{"formula": "CoScSi", "sg": "No. 62", "case": "(010) slab, 4.0 Å thick film", "xc": "DFT (PBEsol)", "E_vac − EF [eV]": 3.43}
{"formula": "Ruddlesden-Popper barium orthoplumbate", "sg": "No. 139", "case": "(001) slab, 13.4 Å thick film", "xc": "DFT (PBE)", "surface energy γ [J m⁻²]": 0.53}
{"formula": "AuCa₆Mg", "sg": "No. 12", "case": "(010) slab, 8.7 Å thick film", "xc": "DFT (PBE)", "D(E) averaged from about 0.2 eV below to about 0.2 eV above EF [states/eV per atom]": 1.010}
{"formula": "Al₄As₈In₆PSb", "sg": "No. 1", "xc": "DFT (PBEsol)", "theoretical band-gap energy [eV]": 0.40}
{"formula": "Al₃AsP₂", "sg": "No. 156", "xc": "PET-OMat-S (machine-learned potential)", "GH [GPa]": 44.13, "Young's modulus E in the Hill approximation [GPa]": 111.1, "C11 [GPa]": 143.6, "C12 [GPa]": 47.72, "C13 [GPa]": 38.39, "C33 [GPa]": 153.5}
{"formula": "Cd₃S₂Se", "sg": "No. 156", "case": "substitutional As on the S site (AsS) (site 2 of 2), on 1 of 8 sublattice sites", "xc": "BLYP", "remark": "doubtful: the moment doesn't fit the electron count, so bands are partly filled on this k-mesh", "theoretical widest gap in the density of states around EF [eV]": 0.252, "theoretical highest occupied to lowest unoccupied eigenvalue gap [eV]": 0.000}
{"formula": "CN₃Zr₆", "sg": "No. 146", "case": "substitutional F on the N site (FN) (site 1 of 3), on 1 of 9 sublattice sites", "xc": "DFT (PBE)", "unit-cell edge length a [Å]": 5.698, "length of lattice vector c [Å]": 15.89, "doped-site bond distance d_avg, averaged over the 6 nearest neighbours [Å]": 2.406, "change in cell volume per atom [%]": 0.894}
{"formula": "Bi₂Sb₄Se₆Te₃", "sg": "No. 12", "case": "2D slab, 2 monolayers", "xc": "r2SCAN+D3(BJ)", "energy of cleavage [J m⁻²]": 0.31}
{"formula": "HfSeTe", "case": "2D slab", "xc": "LAK", "remark": "doubtful", "electron affinity [eV]": 4.56}
{"formula": "Ga₄SSeTe₂", "sg": "No. 156", "xc": "HSE06 hybrid DFT", "theoretical widest gap in the density of states around EF [eV]": 0.594, "theoretical highest occupied to lowest unoccupied eigenvalue gap [eV]": 0.594}
{"formula": "K₂Se₃ (dipotassium triselenide)", "sg": "No. 9", "xc": "r2SCAN meta-GGA", "unit-cell edge length a [Å]": 7.680, "lattice parameter b [Å]": 10.51, "length of lattice vector c [Å]": 7.674}
{"formula": "CoFe", "case": "film, in (010) orientation,, thickness ≈ 10 Å, indexed as {110} in the underlying cubic cell, Mn substituted for the outermost Fe", "xc": "DFT (PBE)", "E_vac − EF [eV]": 4.71}
{"formula": "Al₂Sb₂TiZr", "sg": "No. 22", "case": "neutral Ti-on-Sb antisite defect (TiSb), calculated in a cell of 36 atoms", "xc": "DFT (PBE)", "average outward breathing displacement of the defect's nearest neighbours [Å]": -0.052, "largest host-atom relaxation distance [Å]": 0.286}
{"formula": "AuHO2", "sg": "Pmn21", "xc": "rVV10", "unit-cell edge length a [Å]": 3.110, "lattice parameter b [Å]": 6.707, "length of lattice vector c [Å]": 4.578, "calculated density [g/cm³]": 7.997, "average nearest-neighbor distance [Å]": 1.406, "average layer-to-layer distance [Å]": 3.353}
{"formula": "CaLi₂", "case": "film, in (101̄0) orientation,, around 11 Å in thickness", "xc": "HSE06 hybrid DFT", "remark": "doubtful: this k-mesh is coarse for a metal", "E_vac − EF [eV]": 2.90}
{"formula": "CsCl-type InY", "xc": "SevenNet-l3i5 (machine-learned potential)", "B0 [GPa]": 58}
{"formula": "Ir2Co", "sg": "Immm", "case": "(100) surface, 5.3 Å film", "xc": "DFT (PBEsol)", "average nearest-neighbor distance [Å]": 2.489, "separation of the film's two opposite outermost atomic planes [Å]": 3.715, "smallest interatomic separation [Å]": 2.475}
{"formula": "Cd₆SSe₅", "sg": "No. 146", "case": "neutral Se-site vacancy (VSe) (site 2 of 3), relative to the pure elements, supercell of 24 atoms", "xc": "DFT (PBEsol)", "E_f [eV]": 2.75}
{"formula": "Ru₃Sc₂Ti", "sg": "No. 164", "xc": "DFT (PBEsol)", "average volume per atom [A^3/atom]": 15.2}
{"formula": "Cu₂Ge₂Th", "sg": "No. 139", "case": "(100) slab, 4.1 Å thick film", "xc": "r2SCAN meta-GGA", "theoretical band-gap energy [eV]": 0.00}
{"formula": "LiPdGa2", "sg": "Fm-3m", "case": "neutral Li vacancy, 32-atom cell", "xc": "WC", "D(E) averaged from about 0.4 eV below to about 0.4 eV above EF [states/eV per atom]": 0.246}
{"formula": "rhombohedral graphite (carbon)", "measured": "volume = 8.74 Å³/atom (diffraction)", "xc": "rVV10", "average volume per atom [A^3/atom]": 8.9}
{"formula": "NiH", "sg": "Fm-3m", "case": "(001) surface, 7.4 Å film", "xc": "WC", "remark": "doubtful: it includes the strain energy of another functional's geometry", "surface energy γ [J m⁻²]": 1.56}
{"formula": "PtSSe₅Sn₂", "sg": "No. 156", "xc": "r2SCAN meta-GGA", "theoretical highest occupied to lowest unoccupied eigenvalue gap [eV]": 0.137}